We ran DFT (PBEsol) on Bi_Te (site 2 of 3) in monoclinic HgCd4Se2Te3 (Cm, no. 8) (substituted fraction x = 1/9) (remark: doubtful: the moment doesn't fit the electron count, so bands are partly filled on this k-mesh) and found that its net spin magnetic moment per cell is 0.615 Bohr magnetons and its maximum spin magnetic moment on a single atom is 0.101 Bohr magnetons. We ran HISS on orthorhombic K3H2F (Immm, no. 71) and found that its computed VBM–CBM gap is 5.4 eV. When the (001) surface of VNbO4 (P2/c) (7.5 Å film) is calculated with r2SCAN meta-GGA, the ionisation energy is 5.0 eV. When Sc2Mn3Al (R-3m) is calculated with HSEsol, the density of states N(E) averaged over approximately EF ± 0.4 eV is 0.539 states/eV per atom. We ran AM05 on hexagonal Ni2W(10-10) surface (P6/mmm, no. 191) (3.5 Å thick) and found that its surface energy γ is 3.4 J/m². We ran r2SCAN meta-GGA on the (001) surface of SrTcO3 (C2/m) (12.3 Å film) and found that its mean nearest-neighbour distance is 1.989 Å, its distance between the top and bottom atomic planes of the slab is 10.70 Å and its shortest nearest-neighbor distance is 1.749 Å. When neutral V_Cd (site 1 of 2) in rhombohedral ordered Mg0.5Cd0.5S (R3m, no. 160) (supercell size: 32 atoms, reference: pure elements) is calculated with r2SCAN meta-GGA, the E_f is 4.6 eV. We ran r2SCAN meta-GGA on hexagonal Zn3PdY3Si2(10-10) surface (P-62m, no. 189) (11.7 Å thick) and found that its density of states N(E) averaged over approximately EF ± 0.2 eV is 0.462 states/eV per atom. We ran HSE06 hybrid DFT on a (11-20) surface slab of ZnKP (about 10 Å thick, orientation given in the ordered crystal's axes, with cesium in place of the outermost potassium) and found that its computed lowest direct band-gap energy E_dir is 1.903 eV. When Al_Sb in tetradymite-type Sb2SeTe2 (substituted fraction x = 1/14) is calculated with HSE06 hybrid DFT, the computed max. energy gap near EF is 0.767 eV and the computed occupied-unoccupied gap is 0.767 eV. In the lab, undoped Sb2SeTe2 (R-3m) shows a band gap of 0.34 eV (296 K, optical transmission). We ran MS-B86bl on tetragonal Cu2PSe4(101) surface (I-42m, no. 121) (9.7 Å thick) (remark: doubtful: it includes the strain energy of another functional's geometry) and found that its surface energy γ is 0.1 J/m². We ran HSEsol on monoclinic Al6AuPd5 (P2/m, no. 10) and found that its computed VBM–CBM gap is 0.0 eV.